Calculated properties

We ran DFT (LDA) on Bi2SbSe3 (P3m1) and found that its energy of formation is -0.2 eV/atom.
We ran DFT-PBE on beta-trisilicon tetranitride (remark: without LO-TO splitting) and found that its top optical phonon is 1029 cm-1. Experiment gives Si3N4 (P63/m) a highest zone-centre phonon of 1045 cm⁻¹ (beta, ceramic, 300 K, micro-Raman).
We ran DFT-PBEsol on lead titanium oxide (PbTiO3) (P4mm) (biaxial ε_∥ = +2.4%, (001) plane) and found that its theoretical smallest direct gap is 1.782 eV.
We ran DFT (LDA) on Sr2ZnN2 (I4/mmm) (biaxial ε_∥ = +2%, (100) plane) and found that its energy relative to the unstrained cell is 8.284 meV/atom and its mean in-plane stress, positive in tension is 3.619 GPa.
When RuTa2NbO8 (Cmmm) is calculated with DFT (LDA), the energy of formation is -2.7 eV/atom.
When L12 AuCu3 (Pm-3m) is calculated with LDA+SOC (remark: doubtful), the density of states at the Fermi level is 0.282 states/eV per atom and the mean Fermi velocity is 7.646 10⁵ m/s.
When C40 HfSn2 (biaxial ε_∥ = +1.2%, (0001) plane) is calculated with r2SCAN+SOC (remark: doubtful), the energy relative to the unstrained cell is 4.387 meV/atom.
When LiCo6P4 (P-6m2) (biaxial ε_∥ = -3%, (11-20) plane) is calculated with DFT-PBE, the strain normal to the (11-20) plane is 2.460 %.
When Tl2MgZnH6 (Fm-3m) (+0.8% biaxial strain in the (110) plane) is calculated with DFT-PBE, the theoretical smallest direct gap is 0.873 eV.
We ran DFT-PBEsol on ZrSiC2 (P3m1) and found that its energy of formation is 0.0 eV/atom.
We ran DFT-PBEsol on Zr2PbO3 (P-6m2) (P = 6 GPa) and found that its change in volume is -5.841 %.
We ran GW (G0W0 from PBE) on ordered In0.5Ga0.5N (P-4m2) and found that its theoretical smallest direct gap is 0.917 eV. As measured, In0.5Ga0.5N (alloy, wurtzite, P63mc) has a band gap of 1.75 eV (film, 295 K, optical absorption).
When Hf5Si4N (R-3m) is calculated with revTPSS (remark: doubtful: it includes the strain energy of another functional's geometry), the energy of formation is -0.7 eV/atom.
We ran CHGNet 0.3.0 (machine-learned potential) on SrAl2Si2 (P-3m1) (remark: without LO-TO splitting) and found that its top optical phonon is 209 cm-1.
When RhCu (Cmmm) (P = 12 GPa) is calculated with TPSS, the theoretical band gap is 0.0 eV.
When δ3-molybdenum mononitride (under biaxial strain of +1.5% in the (0001) plane, other dimensions fixed) is calculated with DFT-r2SCAN, the theoretical band gap is 0.0 eV. When unstrained MoN (hexagonal, ordered, P63mc) is measured, the band gap is 0 eV (a metal, no gap).
When B1 niobium(IV) carbide is calculated with DFT-r2SCAN (remark: doubtful: it includes the strain energy of another functional's geometry), the energy of formation is -0.7 eV/atom. In the lab, it shows a formation enthalpy of -134.9 kJ/mol, or -0.6991 eV/atom (298 K).
When LaY3O6 (R-3) (R3 order with 12% unlike pairs) is calculated with MACE-MPA-0 (machine-learned potential), the volume is 16 Å³/atom.
We ran DFT (LDA) on SnAsBr (P3m1) and found that its volume is 26 Å³/atom.
When ordered In0.375Al0.625N (Pm) is calculated with DFT-PBE (remark: doubtful: it includes the strain energy of another functional's geometry), the energy of formation is -0.8 eV/atom.
When Ta4CN2 (I4/mmm) is calculated with vdW-DF-cx, the density of states within about 0.2 eV of the Fermi level is 0.413 states/eV per atom.
When yttrium orthotantalate (YTaO4) (P-4m2) is calculated with DFT-HSE06, the theoretical smallest direct gap is 4.261 eV. Experiment gives YTaO4 (C2/c) a band gap of 5.0 eV (transmittance).
We ran DFT-PBEsol on α-tungsten silicide and found that its volume is 13 Å³/atom. As measured, it has a volume of 13.48 Å³/atom (diffraction).
When NbSn3S6Se2 (Cm) is calculated with DFT-PBE (remark: doubtful), the density of states within about 0.4 eV of the Fermi level is 0.274 states/eV per atom.
When lead hafnium oxide (PbHfO3) (P4mm) (uniaxial strain ε = -1.6% along [001]) is calculated with DFT-PBEsol, the lattice constant a is 4.113 Å, the lattice constant c is 4.112 Å, the density is 10.35 g/cm³, the mean distance to the nearest neighbour is 2.133 Å, the shortest distance from O to its first shell of neighbours is 1.975 Å and the longest distance from O to its first shell of neighbours is 2.138 Å.
When Ta2Nb3CN4 (Cm) is calculated with PET-MAD-S 1.6 (machine-learned potential), the lowest optical phonon at the zone centre (negative if imaginary) is 133.8 cm⁻¹.
When SnSi3C2Ge2 (Pmm2) (+3% biaxial strain in the (001) plane, other dimensions held) is calculated with DFT-r2SCAN, the density of states within about 0.2 eV of the Fermi level is 0.223 states/eV per atom and the mean in-plane stress, positive in tension is 6.308 GPa.
When PdNiGeSi (Pm) (uniaxial strain ε = +2.4% along [100]) is calculated with optB86b-vdW, the theoretical band gap is 0.0 eV.
When ordered OsGe0.25Si0.75 (R3) is calculated with DFT-PBE, the theoretical band gap is 0.5 eV.
When La2WSe6 (R-3) (P = 1.5 GPa) is calculated with PET-OMat-S (machine-learned potential), the volume is 25 Å³/atom.
We ran DFT-r2SCAN on Ge3SiO8 (C2/m) (+2% uniaxial strain along [001]) and found that its volume is 9 Å³/atom.
We ran PBE0 on aluminium sulphide (Al2S3) (P-3m1) and found that its theoretical smallest direct gap is 3.438 eV. In experiments on Al2S3 (P61), the band gap is 4.1 eV.